Calculated properties

Q: What does LDA give for C4H24Cl2N8NiO8Te4 (P-1)?
A: The maximum atom-resolved spin moment is 0.584 μ_B.

Task: estimate the mBJ result for cobalt(II) niobate (CoNb2O6) (C2/m).
Answer: maximum atom-resolved spin moment 2.820 μ_B

Task: estimate the HSE result for rock-salt cobaltous oxide (+1.6% equibiaxial strain in (110), other strain components zero) (remark: not the ground state).
Answer: maximum atom-resolved spin moment 2.715 μ_B
Measurements on unstrained CoO (rock salt, Fm-3m) find an ordered moment of 3.8 μB (for Co).

Task: estimate the HSE result for NdBiSbO4Br (I4/mmm) (using the NdBiSbO4I cell parameters).
Answer: maximum atom-resolved spin moment 2.829 μ_B

Q: What does r²SCAN give for Cu3As2O8 (P-1) (-0.75% uniaxial strain along [100]) (remark: not the ground state)?
A: The maximum atom-resolved spin moment is 0.724 μ_B, the total energy per atom referenced to zero strain is 0.189 meV per atom and the tension-positive uniaxial stress is -0.664 GPa.

Q: What does r²SCAN+rVV10 give for Fe2BiNbO6 (R3)?
A: The maximum atom-resolved spin moment is 3.675 μ_B.

Q: What does HSEsol give for Hf2VTe6 (C2/m)?
A: The maximum atom-resolved spin moment is 1.887 μ_B.

Task: estimate the HSE result for MoMnCl5 (C2/c).
Answer: maximum atom-resolved spin moment 4.500 μ_B

Task: estimate the mBJ result for Sr2LuFeO6 (Fm-3m) (remark: not the ground state).
Answer: maximum atom-resolved spin moment 2.433 μ_B

Task: estimate the HSE result for Cd2In3MnS8 (R-3m) (using the Mg2In3MnS8 cell parameters).
Answer: maximum atom-resolved spin moment 4.138 μ_B

Q: What does BEEF-vdW give for ScMnCl5 (C2/c) (AFM ↑↓↑↓)?
A: The maximum atom-resolved spin moment is 4.413 μ_B and the energy relative to the solution from a ferromagnetic initial guess is -2.376 meV per Mn atom.

Q: What does mBEEF give for Rb4RuO4 (C2/m)?
A: The maximum atom-resolved spin moment is 1.346 μ_B.

Task: estimate the LDA result for C14H14NiO16 (P-1).
Answer: maximum atom-resolved spin moment 1.573 μ_B

Task: estimate the HSEsol result for CsRbMgCrH6 (P3m1) (moments aligned ferromagnetically).
Answer: maximum atom-resolved spin moment 1.986 μ_B

Q: What does GGA-PBEsol give for CuAs2O6 (P-1) (on the lattice of CuV2O6)?
A: The maximum atom-resolved spin moment is 0.603 μ_B.

Task: estimate the TM result for CaCrCoC2 (I-4m2) (parallel spin configuration) (remark: doubtful).
Answer: maximum atom-resolved spin moment 0.790 μ_B

Task: estimate the MVS result for Pb2FeNbO6 (Fm-3m) ([110] axis strained uniaxially by +0.8%) (remark: not the ground state).
Answer: maximum atom-resolved spin moment 4.156 μ_B
Experiment gives unstrained PbFe0.5Nb0.5O3 (alloy, rhombohedral perovskite, R3) an ordered moment of 0.8 μB (polycrystal, for Fe, 77 K, neutron diffraction).

Q: What does GGA-PBEsol give for La2Fe2O3S2 (I4/mmm) ([110] axis strained uniaxially by +2.4%)?
A: The maximum atom-resolved spin moment is 3.102 μ_B and the total energy per atom referenced to zero strain is 4.210 meV per atom.
As measured, unstrained La2Fe2O3S2 (anti-Sr2MnO2Mn2Sb2 type, tetragonal, I4/mmm) has an ordered moment of 3.3 μB (for Fe, 1.8 K, neutron powder diffraction).

Task: estimate the r²SCAN result for CuOF (C2/m) (using the AgOF cell parameters).
Answer: maximum atom-resolved spin moment 0.444 μ_B

Q: What does MVS give for Mg5VO6 (C2/m)?
A: The maximum atom-resolved spin moment is 2.515 μ_B.

Task: estimate the GGA-PBEsol result for CuMn2Se4 (Fd-3m) (spins tetrahedral).
Answer: maximum atom-resolved spin moment 2.667 μ_B and energy relative to the solution from a ferromagnetic initial guess 19.57 meV per Mn atom

Task: estimate the GGA-PBEsol result for uranous silicate (USiO4) (I41/amd).
Answer: maximum atom-resolved spin moment 1.656 μ_B

Task: estimate the r²SCAN result for Li2MnBr5 (Cm).
Answer: maximum atom-resolved spin moment 3.823 μ_B

Q: What does TPSS give for alpha-titanous chloride?
A: The maximum atom-resolved spin moment is 0.836 μ_B.

Task: estimate the HSE result for BeAg2VSe4 (I-4).
Answer: maximum atom-resolved spin moment 1.254 μ_B

Q: What does GGA-PBEsol give for CsMnCl3 (Pm-3m) (+1.5% biaxial strain in the (001) plane)?
A: The maximum atom-resolved spin moment is 4.325 μ_B, the MAE per atom (> 0 for easy axis) is -0.003 meV per atom, the MAE density (easy axis if positive) is -0.017 MJ/m³, the orbital moment of the most magnetic element is 0.004 μ_B, the total energy per atom referenced to zero strain is 2.137 meV per atom and the average of the two in-plane principal stresses (tension taken as positive) is 0.967 GPa.

Q: What does vdW-DF-C09 give for Mn2CrGaO6 (R3)?
A: The maximum atom-resolved spin moment is 3.865 μ_B.

Task: estimate the HSE result for VZrS2Se2 (C2/m).
Answer: maximum atom-resolved spin moment 1.572 μ_B

Task: estimate the r²SCAN result for MnAl3 (P42/mnm) (ε_biax = +1.6% in the (001) plane).
Answer: maximum atom-resolved spin moment 1.171 μ_B

Q: What does HSE give for rhombohedral Cr2Se3 (R-3) (-3% biaxial strain in the (0001) plane)?
A: The maximum atom-resolved spin moment is 3.235 μ_B.
In experiments on unstrained Cr2Se3 (R-3), the ordered moment is 2.6 μB (for Cr, 6.5 K, quoted from the magnetic structure study of Adachi et al.).

Task: estimate the HSE result for hematite (diiron trioxide).
Answer: maximum atom-resolved spin moment 4.264 μ_B
Measurements on Fe2O3 (R-3c) find an ordered moment of 4.9 μB (α, for Fe).

Q: What does TASK give for Mn3WO6 (R-3) (uniaxial ε_[11-20] = -1.5%, ε_⊥ = 0) (remark: not the ground state)?
A: The maximum atom-resolved spin moment is 4.585 μ_B.
Experiment gives unstrained Mn3WO6 (Ni3TeO6-type, R3) an ordered moment of 4.4 μB (for Mn, 5 K, neutron powder diffraction).